Computed values

compound	space group	case	observed	theory	remark	result
FeSi-type ruthenium monosilicide	P2$_1$3	+2.25% biaxial strain in the (001) plane	unstrained RuSi (P213): band gap = 0.26 eV (electrical transport)	r²SCAN	doubtful: the gap is so narrow that the bands may be crossed or inverted	theoretical direct band gap 0.340 eV
CaAgAs	P6$_3$mc	-	-	GGA-PBEsol	-	ΔH$_f$ -0.76 eV per atom
V$_3$NbN$_4$	I4/mmm	-	-	r2SCAN+SOC	-	theoretical band gap E$_g$ 0.00 eV
PtNiSe$_4$	C2/m	-	-	r2SCAN+D3(BJ)	-	ΔH$_f$ -0.38 eV per atom
ordered Mg$_{0.8}$Hg$_{0.2}$S$_{0.4}$Se$_{0.6}$	R3m	+2.4% shear strain between [11-20] and [0001]	-	r²SCAN	-	theoretical band gap E$_g$ 1.26 eV
CsRbLi$_2$TiSe$_4$	P2	-	-	r²SCAN	-	effective mass of electrons 1.87 m₀
kesterite-type Cu$_2$ZnGeTe$_4$	-	+2% uniaxial strain along [100]	-	GGA-PBEsol	-	E$_{strained}$ − E$_{unstrained}$ 1.481 meV per atom; uniaxial stress (tension positive) 0.921 GPa
Hg3ZnS2Te2	Pmm2	+1.2% biaxial strain in the (001) plane	-	GGA-PBEsol	without LO-TO splitting	highest-frequency Γ mode without LO–TO splitting 246 cm-1
Ga$_2$AlPN$_2$	P3m1	-	-	PET-OMat-S (machine-learned potential)	-	lowest optical phonon frequency at Γ (imaginary shown as negative) 99.26 cm-1
ordered IrPTe$_{0.75}$S$_{0.25}$	R3	-	-	HISS	-	theoretical band gap E$_g$ 2.09 eV
Cd2BeSeTe2	P3m1	-	-	revTPSS	-	harmonic average of the effective mass of holes over crystal directions 0.256 m₀
Pb2Zn3Se4Te	R3m	-	-	r2SCANh	-	theoretical direct band gap 1.360 eV
beta-molybdenum monoboride	Cmcm	-	-	GGA-PBEsol	without LO-TO splitting	highest-frequency Γ mode without LO–TO splitting 702 cm-1
TaTi$_5$C$_3$	P31m	-	-	SG4	-	mean density of states in a window of roughly ±0.2 eV centred on E$_F$ 0.894 states/eV per atom
Mg3ZnO4	Pmmm	-	-	SevenNet-0 (machine-learned potential)	-	mean atomic volume 9.8 Å3/atom
GaAl$_2$P$_2$Sb	I$\bar{4}$m2	-	-	PET-MAD-S 1.6+D3(BJ) (machine-learned potential)	-	ΔH$_f$ -0.42 eV per atom
Ba$_2$AsTaO$_6$	Fm$\bar{3}$m	-	-	r²SCAN	-	mass density 7.294 g/cm3; mean distance to the closest neighbouring atom 2.196 angstrom; lattice parameter along the a axis 8.294 angstrom; average nearest-neighbor distance at the 6-coordinate As site 2.156 angstrom
half-Heusler titanium cobalt antimonide	F$\bar{4}$3m	-	-	HSE	-	theoretical band gap E$_g$ 1.41 eV
Zr$_2$CO	R3m	-	-	OFR2	-	mean atomic volume 12.7 Å3/atom
SnNbAsO$_6$	P312	-	-	r²SCAN	-	mass density 5.985 g/cm3; mean distance to the closest neighbouring atom 2.017 angstrom; lattice parameter along the a axis 5.241 angstrom; cell parameter along the c axis 4.462 angstrom; average nearest-neighbor distance at the 6-coordinate Nb site 1.992 angstrom
Nb$_5$Mo$_3$	P4/mmm	-	-	mBEEF	-	mean atomic volume 16.6 Å3/atom
ZrGaSe	P4/nmm	-	-	WC	doubtful: it includes the strain energy of another functional's geometry	ΔH$_f$ -1.04 eV per atom
W$_3$V$_2$C$_5$	P$\bar{6}$m2	-	-	SevenNet-0 (machine-learned potential)	-	elastic stiffness constant C$_{44}$ 107.0 GPa; VRH Poisson's ratio 0.333; polycrystalline P-wave velocity 6.311 km/s; isotropic aggregate V$_S$ 3.159 km/s; Debye temperature from elastic constants 488.9 K
Nb3IrPt2	P4/mmm	-	-	OFR2	-	mean density of states in a window of roughly ±0.2 eV centred on E$_F$ 0.661 states/eV per atom